Compound	Space group	System	Theory	Remark	ω_max(Γ) [1/cm]	observed
rock-salt VN	Fm-3m	-	DFT (PBEsol)	without LO-TO splitting	394	-
hcp Au	P63/mmc	+5.4% shear strain between [1-100] and [0001]	MACE-MPA-0 (machine-learned potential)	without LO-TO splitting	133	-
1T-NbSe2	P-3m1	-	r²SCAN+rVV10	without LO-TO splitting	310	-
PtNiGeSi	#31	-	PET-OMat-S (machine-learned potential)	without LO-TO splitting	349	-
CoCl₃	#153	-	rVV10	without LO-TO splitting	348	-
TiCo₂Al	#123	-	DFT (PBE)	without LO-TO splitting	385	-
KZnF₃ fluoroperovskite	-	-1.6% [001] uniaxial strain	DFT (PBE)	without LO-TO splitting	415	unstrained KZnF3 (cubic perovskite, Pm-3m): highest zone-centre phonon = 440 cm⁻¹ (highest of three infrared-active f1u modes, infrared absorption)
SnSi₁₁	#156	-	SevenNet-l3i5 (machine-learned potential)	without LO-TO splitting	432	-
Al3P2As	P3m1	-1.5% uniaxial strain along [0001]	SevenNet-0 (machine-learned potential)	without LO-TO splitting	416	-
MgZnO2	P3m1	-	DFT (PBE)	without LO-TO splitting	516	-
CdHgZn2S4	P3m1	+2% biaxial strain in the (10-10) plane, other dimensions held	SevenNet-l3i5+D3(BJ) (machine-learned potential)	without LO-TO splitting	307	-
AlBNAs	P-6m2	-	PET-MAD-S 1.6+D3(BJ) (machine-learned potential)	doubtful: it relaxed to a cell whose proportions differ from the given one's by over 8%; without LO-TO splitting	951	-
trigonal Te	P3121	+1.5% biaxial strain in the (0001) plane	PET-OMat-S+D3(BJ) (machine-learned potential)	without LO-TO splitting	127	unstrained Te (P3221): highest zone-centre phonon = 141 cm⁻¹ (Raman at room temperature)
KF	Fm-3m	-	PBE+D3	without LO-TO splitting	176	highest zone-centre phonon = 185.8 cm⁻¹
HfZrO4	P-4m2	-	SevenNet-l3i5 (machine-learned potential)	without LO-TO splitting	653	-
Y₃TiO₆	#8	-	MACE-MPA-0 (machine-learned potential)	without LO-TO splitting	549	-